DFT results

Cd4SSe2Te [#156], ordered, space group P3m1, 40% unlike pairs by PET-MAD-S 1.6 (machine-learned potential) -> volume 29.4 Å3/atom
Sn3C2Ge [#156], external pressure of 6 GPa by PBEsol -> near-Fermi-level density of states (DOS, window half-width ≈ 0.4 eV) 0.197 states/eV per atom
zinc blende iron mononitride [#216], ε_biax = +1.2% in the (001) plane by PET-MAD-S 1.6 (machine-learned potential) -> volume 9.3 Å3/atom; vs observed: unstrained FeN (F-43m): volume 9.99 Å³/atom (diffraction)
Fe2Co2PtNi [#99], ε_biax = -1.2% in the (001) plane by PBE -> out-of-plane strain normal to (001) 1.865 %
4H-zinc monosulfide [#186], ε_biax = +1.6% in the (10-10) plane by LDA -> volume 19.3 Å3/atom; vs observed: unstrained ZnS (4-layer polytype, P63mc): volume 19.81 Å³/atom (diffraction)
PtNiSi2 [#31], uniaxial [010] strain of -3% by vdW-DF-cx -> volume 13.6 Å3/atom
MnRuCo2Pb2 [#164] by PBE -> net spin moment 0.93 μ_B/atom
TiSiC2 [#186], uniaxial [0001] strain of -0.8% by PBEsol -> volume 11.6 Å3/atom
SnHgSeTe [#25], uniaxial [001] strain of -2% by PBEsol -> calculated band gap 0.00 eV
SrMgSe2 [#166], +1.5% equibiaxial strain in (0001), other strain components zero by HSE06@PBE -> calculated band gap 3.09 eV
GeSi3 [P3m1] by PBE0@PBE -> calculated band gap 1.59 eV
FeNbTe4 [P2/m] by LDA -> net spin moment 0.14 μ_B/atom
InAl2GaP3Sb [#1] by SevenNet-l3i5 (machine-learned potential) -> volume 24.4 Å3/atom
WMoS2Te2 [#6], uniaxial [010] strain of -0.8% by vdW-DF-cx -> near-Fermi-level density of states (DOS, window half-width ≈ 0.4 eV) 0.326 states/eV per atom
Sb2PAs [#115] by PBE -> lowest zone-center optical phonon frequency (negative if imaginary) 29.03 cm⁻¹
Cu2NiPb [#225] by r2SCAN+rVV10 -> near-Fermi-level density of states (DOS, window half-width ≈ 0.2 eV) 0.439 states/eV per atom, average Fermi velocity 7.037 10⁵ m/s
AlGa3Sb4 [#215] by PBE (remark: doubtful: the gap is so narrow that the bands may be crossed or inverted) -> calculated band gap 0.05 eV
WCo2Ni2Si7 [R3m], -1% biaxial strain in the (0001) plane by PBEsol -> volume 12.9 Å3/atom
WMoN2Br2 [P-6m2] by PBE+D3(BJ) -> heat of formation 0.23 eV atom⁻¹
Ge2SbAsS5 [#156] by HSE06@PBE -> calculated Eg (direct) 0.756 eV
Na3Cl2I [#164], ε_biax = +1.6% in the (0001) plane by PBE -> total energy per atom referenced to zero strain 1.171 meV/atom, average of the two in-plane principal stresses (tension taken as positive) 0.570 GPa
Ge2BiScS5 [#156] by rev-vdW-DF2 -> calculated band gap 0.86 eV
Ni3Cu3Al2 [R-3m] by MACE-MPA-0 (machine-learned potential) -> c11 273.5 GPa, c12 115.0 GPa, c13 69.47 GPa, c33 280.5 GPa, c44 39.74 GPa
Cu2CdPbO4 [#99] by LDA -> near-Fermi-level density of states (DOS, window half-width ≈ 0.2 eV) 0.288 states/eV per atom